Calculated properties

| crystal | symmetry | system | functional | remark | result | measured |
|---|---|---|---|---|---|---|
| Hg1 O1 | P3_221 | - | PET-OMat-S+D3(BJ) (machine-learned potential) | - | volume 17 Å³ per atom | Hg1 O1 (Imm2): volume = 16.13 Å³/atom (diffraction) |
| S1 Se1 Te2 Zr2 | P3m1 | +1.6% [11-20] uniaxial strain | r2SCAN+D3(BJ) | - | lowest optical phonon at the zone centre (negative if imaginary) 20.07 cm⁻¹ | - |
| Pb1 Se1 Sn1 Te1 | Amm2 | ε_biax = -1% in the (010) plane | rev-vdW-DF2 | - | energy relative to the unstrained cell 1.194 meV/atom; mean in-plane stress, positive in tension -0.569 GPa | - |
| Cd3 Mg2 S5 | R3m | - | r2SCAN | without LO-TO splitting | top optical phonon 393 cm⁻¹ | - |
| Pt1 S1 Se3 Zr1 | Pm | - | GFN1-xTB (tight binding) | doubtful: it relaxed to a cell whose proportions differ from the given one's by over 8% | bulk modulus 52 GPa | - |
| Be1 Mn2 O3 | Imm2 | in the unit cell of BeZn2O3 | PET-OMat-S (machine-learned potential) | - | lowest optical phonon at the zone centre (negative if imaginary) 106.0 cm⁻¹ | - |
| Pd1 V4 Zn1 | P4/mmm | - | PBEsol+DMFT | - | largest lasting moment of a d shell in the paramagnet 0.380 μB; largest instantaneous moment of a d shell 1.954 μB; mass enhancement of the quasiparticles 1.371 | - |
| YMoGe | P4/nmm | - | HISS | - | net moment 0.2 μB per atom | - |
| Al1 S1 | P6_3/mmc | at a pressure of 1.5 GPa | HSE06+D3 | - | calculated band gap 2.3 eV | - |
| Nb1 S1 Te1 | P3m1 | - | r2SCAN+rVV10 | - | volume 24 Å³ per atom | - |
| Heusler LuPd2Sn | - | strained +1.5% in shear between [001] and [110] | r2SCAN | - | density of states within about 0.2 eV of the Fermi level 0.409 states/eV per atom; mean Fermi velocity 6.092 10⁵ m/s; Drude plasma energy (mean over directions) 4.939 eV; resistivity times mean free path, ρλ (mean over directions) 13.57 10⁻¹⁶ Ω m²; energy relative to the unstrained cell 0.504 meV/atom; shear stress 0.599 GPa | - |
| Hf1 O2 | P4_2/nmc | -1% [110] uniaxial strain | TASK | - | calculated band gap 6.0 eV | unstrained Hf1 O2 (phase not stated): band gap = 5.68 eV |
| Ti3C2N | I4/mmm | - | PET-OMAD-S (machine-learned potential) | without LO-TO splitting | top optical phonon 657 cm⁻¹ | - |
| InS | Pnnm | +1% biaxial strain in the (100) plane | r2SCAN | - | longest distance from S to its first shell of neighbours 2.568 Å; strain normal to the (100) plane -2.116 % | - |
| low quartz (SiO2) | - | +1.5% [0001] uniaxial strain | SOGGA11-X | - | calculated smallest direct gap 9.892 eV | unstrained SiO2 (P42/mnm): optical gap = 8.75 eV (single crystal, 290 K, optical absorption threshold) |
| GeSi7 | Amm2 | - | HSE06 | - | calculated band gap 1.1 eV | - |
| Br1 Cl1 H2 Na4 O2 | Pm | - | PBEsol | - | volume 16 Å³ per atom | - |
| Au1 Ni2 Si1 | P4/mmm | - | SCAN | - | energy of formation -0.2 eV per atom | - |
| MgAlInSe4 | Imma | - | AK13 | - | mean electronic relative permittivity 5.665; long-wavelength refractive index (mean over directions) 2.380 | - |
| Ba2MgF6 | I4/mmm | - | r2SCAN | - | volume 15 Å³ per atom | - |
| Mn1 O6 Sn1 Sr2 | I4/m | - | PBEsol | without LO-TO splitting | top optical phonon 757 cm⁻¹ | - |
| Al4 Fe1 Ru1 | Cmmm | - | PBEsol | doubtful: it relaxed to a cell whose proportions differ from the given one's by over 8% | density of states within about 0.4 eV of the Fermi level 0.314 states/eV per atom; energy of mixing from RuAl2 and FeAl2 in the I4/mmm structure 18.96 meV/atom | - |
| Cs1 H2 I4 Rb1 | I422 | - | r2SCAN | doubtful: two programs disagree under PBEsol; without LO-TO splitting | top optical phonon 758 cm⁻¹ | - |
| La1 S2 Y1 | P4/mmm | - | HISS | - | volume 23 Å³ per atom | - |
| Rb2PbO3 | Cmc21 | on the lattice of Cs2PbO3 | LDA | - | calculated smallest direct gap 1.243 eV | - |
| Ag1 Cu2 Fr1 Se2 | C2/m | ε_biax = +2% in the (010) plane | r2SCAN | - | static permittivity 7 | - |
| monoclinic HfMo2O8 | C2/c | -1.5% [100] uniaxial strain | PBEsol | - | lowest optical phonon at the zone centre (negative if imaginary) 66.87 cm⁻¹ | - |
| Ag1 Ca1 Pd1 Zn1 | R3m | - | HSE06 | - | energy of formation -0.5 eV per atom | - |
| Al5 P2 Sb3 | R3m | - | PBEsol | - | transverse speed of sound in a polycrystal 3.024 km/s; elastic Debye temperature 340.7 K | - |
| Sn1 Ti1 | P6/mmm | - | HSE06 | - | net moment 0.4 μB per atom | - |
| Co1 Ga2 Se4 | I-42m | ε_biax = +1.5% in the (001) plane | r2SCAN | - | highest zone-centre vibration of the computed cell 282.0 cm⁻¹; largest spin moment on one atom 2.390 μB; energy relative to the unstrained cell 2.602 meV/atom; mean in-plane stress, positive in tension 1.144 GPa | - |
| Al3 Cu1 | P2_1/m | - | OFR2 | - | density of states within about 0.2 eV of the Fermi level 0.328 states/eV per atom | - |